Calculated properties

- Hf3ZrC2N2 (space group Cmmm): DFT-r2SCAN lattice constant a 6.509 Å, lattice constant b 9.196 Å, lattice constant c 3.250 Å, density 11.59 g/cm³, mean distance to the nearest neighbour 2.289 Å
- K2Li2ThO4 (space group C2/m), -0.75% biaxial strain in the (001) plane: DFT-PBEsol lattice constant a 12.13 Å, lattice constant b 3.590 Å, lattice constant c 8.632 Å, density 4.568 g/cm³, mean distance to the nearest neighbour 2.169 Å, shortest distance from Li to its first shell of neighbours 1.913 Å
- Mg3BN3 (space group P4/mmm), +0.8% biaxial strain in the (001) plane: DFT-r2SCAN lattice constant a 3.102 Å, lattice constant c 7.824 Å, density 2.774 g/cm³, mean distance to the nearest neighbour 1.750 Å, shortest distance from Mg to its first shell of neighbours 2.010 Å, longest distance from Mg to its first shell of neighbours 2.264 Å; vs experimental value: Mg3BN3 (hexagonal, Mg3BN3(I), low-pressure phase, P63/mmc): density = 2.4 g/cm³ (calculated from lattice parameters)
- Ga5PAsSb3 (space group R3m): DFT-r2SCAN lattice constant a 4.184 Å, lattice constant c 51.20 Å, density 5.262 g/cm³, mean distance to the nearest neighbour 2.505 Å, shortest distance from P to its first shell of neighbours 2.360 Å, longest distance from P to its first shell of neighbours 2.508 Å
- Sn4Si3C (space group P3m1), +2.25% biaxial strain in the (0001) plane: DFT-r2SCAN lattice constant a 4.170 Å, lattice constant c 13.44 Å, density 4.686 g/cm³, mean distance to the nearest neighbour 2.418 Å, shortest distance from C to its first shell of neighbours 2.220 Å, longest distance from C to its first shell of neighbours 2.480 Å
- ScIrGa2 (space group Cmcm), -1.5% uniaxial strain along [010]: DFT-r2SCAN lattice constant a 4.201 Å, lattice constant b 9.493 Å, lattice constant c 6.675 Å, density 9.396 g/cm³, mean distance to the nearest neighbour 2.581 Å, shortest distance from Ga to its first shell of neighbours 2.534 Å
- AgBGeO4 (space group I-4): DFT-HSE06 lattice constant a 4.875 Å, lattice constant c 7.067 Å, density 5.050 g/cm³, mean distance to the nearest neighbour 1.641 Å
- C15 TaV2 (space group Fd-3m): DFT-r2SCAN lattice constant a 7.101 Å, density 10.49 g/cm³, mean distance to the nearest neighbour 2.655 Å, shortest distance from V to its first shell of neighbours 2.510 Å, longest distance from V to its first shell of neighbours 2.510 Å; vs experimental value: a = 7.16 Å (MgCu2 type, neutron diffraction)
- ScTaO4 (space group I-4m2): DFT-HSE06 lattice constant a 3.915 Å, lattice constant c 10.28 Å, density 6.112 g/cm³, mean distance to the nearest neighbour 1.986 Å
- Mn2FeSn (space group F-43m): DFT-r2SCAN lattice constant a 6.202 Å, density 7.918 g/cm³, mean distance to the nearest neighbour 2.686 Å
- VNiSb (space group F-43m), at 2.5 GPa: DFT-r2SCAN lattice constant a 5.830 Å, density 7.755 g/cm³, mean distance to the nearest neighbour 2.525 Å; vs experimental value: VNiSb (half-Heusler, F-43m) at ambient pressure: a = 5.78 Å
- orthorhombic Cd2SnO4, -2.4% biaxial strain in the (100) plane: DFT-HSE06 lattice constant a 5.682 Å, lattice constant b 9.733 Å, lattice constant c 3.118 Å, density 7.850 g/cm³, mean distance to the nearest neighbour 2.123 Å, shortest distance from Cd to its first shell of neighbours 2.290 Å; vs experimental value: Cd2SnO4 (Pbam): a = 5.546, b = 9.888, c = 3.193 Å (diffraction, on the paper's own axes)
- CsInF2Cl2 (space group P4/mmm): DFT-HSE06 lattice constant a 4.259 Å, lattice constant c 8.521 Å, density 3.832 g/cm³, mean distance to the nearest neighbour 2.469 Å
- Ba2IrO4 (space group I4/mmm), -1.5% uniaxial strain along [110]: DFT-r2SCAN lattice constant a 3.994 Å, lattice constant c 13.39 Å, density 8.254 g/cm³, mean distance to the nearest neighbour 2.213 Å, shortest distance from Ba to its first shell of neighbours 2.688 Å, longest distance from Ba to its first shell of neighbours 2.857 Å; vs experimental value: unstrained Ba2IrO4 (K2NiF4-type layered perovskite, tetragonal, I4/mmm): a = 4.03, c = 13.333 Å
- InGa3As2SbP (space group Pm): DFT-r2SCAN lattice constant a 7.164 Å, lattice constant b 4.129 Å, lattice constant c 7.185 Å, density 5.193 g/cm³, mean distance to the nearest neighbour 2.468 Å, β of the conventional cell 109.5 °
- ordered AlP0.5Sb0.5 (space group R3m), at 1 GPa: DFT-r2SCAN lattice constant a 4.093 Å, lattice constant c 20.19 Å, density 3.516 g/cm³, mean distance to the nearest neighbour 2.441 Å, shortest distance from Sb to its first shell of neighbours 2.582 Å, longest distance from Sb to its first shell of neighbours 2.649 Å